| formula | symmetry | system | functional | remark | result | expt. |
|---|---|---|---|---|---|---|
| AuCu5Sn6 | C2/m, No. 12 | - | PET-OMat-S (machine-learned potential) | - | incompressibility 67 GPa | - |
| Zn2Ga2O5 | P63/mmc | - | HSE06@PBE | - | computed E_g 3.02 eV | - |
| PtIrNiAl | R3m | - | GGA-PBE | - | V/N 14.0 Å3/atom | - |
| zinc-blende silicon carbide | - | - | PBE+D3(BJ) | - | V/N 10.4 Å3/atom | volume 10.35 Å³/atom (diffraction) |
| TaVC2 | P-6m2 | - | GGA-PBE | - | V/N 12.1 Å3/atom | - |
| LiNbO3-type manganese titanate | - | -2.25% (0001) biaxial strain | GGA-PBEsol | - | net spin moment 0.00 μB per atom | - |
| TmCoGe | Pnma | - | GGA-PBE | 4f levels left out | computed gap between occupied and unoccupied bands at the sampled k-points (may overestimate the band gap, reported as 0 below 0.1 eV) 0.00 eV | - |
| YScCl6 | R3, No. 146 | - | HSE06 | - | computed direct band gap 5.699 eV | - |
| SiGeN2O | P21, No. 4 | +2% (100) biaxial strain | LDA | - | electron band mass 0.42 m₀ | - |
| Al2GaN3 | P3m1, No. 156 | - | GGA-PBEsol | - | D_calc 4.258 g cm⁻³; average nearest-neighbour interatomic distance 1.904 Å; a 3.136 Å; unit cell dimension c 15.18 Å; avg. NN distance at the Al site (4 neighbors) 1.901 Å | - |
| Fe3Co4Pt | Cmmm, No. 65 | [001] axis strained uniaxially by -1.2% | AM05 | - | computed E_g 0.00 eV | - |
| YAl3Ga2N6 | P3m1 | -2.4% biaxial strain in the (0001) plane | GGA-PBEsol | - | V/N 9.3 Å3/atom | - |
| La3Si2N3O4 | Immm, No. 71 | +2.25% (001) biaxial strain | vdW-DF-cx | - | computed E_g 1.04 eV | - |
| K2Sn2CS | P3m1, No. 156 | [1-100], [0001] shear strain component = +4.5% | GGA-PBEsol | - | density of states within about 0.2 eV of the Fermi energy 0.726 states/eV per atom | - |
| InGa3As2Sb2 | Cmm2, No. 35 | -1% (001) biaxial strain | GGA-PBEsol | - | computed E_g 0.00 eV | - |
| BaAu2Se2 | I4/mmm, No. 139 | - | GGA-PBE | - | V/N 24.9 Å3/atom | - |
| Ta10Ge3Si3 | Fmm2, No. 42 | [100] axis strained uniaxially by +0.8% | MACE-MPA-0 (machine-learned potential) | - | V/N 16.2 Å3/atom | - |
| PtCoGeSi | Pmn21, No. 31 | - | GGA-PBEsol | doubtful: it includes the strain energy of another functional's geometry | enthalpy of formation -0.51 eV atom⁻¹ | - |
| Ag2S | Pn-3m | - | r2SCAN+D3(BJ) | - | directionally averaged hole effective mass (harmonic mean) 0.626 m₀ | Ag2S (β): hole mass 0.23 m_e |
| AlN (aluminum nitride) | - | using the GaN cell parameters | GGA-PBEsol | - | incompressibility 144 GPa | unstrained AlN (P63mc): bulk modulus 201 GPa (ceramic, hot pressed, 1% porosity) |
| BiInGa2O6 | R3, No. 146 | [1-100], [0001] shear strain component = +1.2% | GGA-PBE | - | strain energy 0.282 meV per atom; shear stress 0.607 GPa; directionally averaged hole effective mass (harmonic mean) 2.188 m₀ | - |
| Nb4C3Hf | P63/mmc, No. 194 | - | GGA-PBEsol | - | a 3.123 Å; unit cell dimension c 25.37 Å; D_calc 9.085 g cm⁻³; average nearest-neighbour interatomic distance 2.302 Å; shortest Nb nearest-neighbour distance 2.156 Å; maximum first-shell bond length around niobium 2.234 Å | - |
| NbP (niobium phosphide) | Fm-3m, No. 225 | - | WC | without LO-TO splitting | highest Γ-point phonon frequency 296 cm-1 | NbP (I41md): highest zone-centre phonon 391 cm⁻¹ (single crystal, Raman at room temperature) |
| AgIn | R-3m, No. 166 | - | GGA-PBEsol | - | V/N 19.8 Å3/atom | - |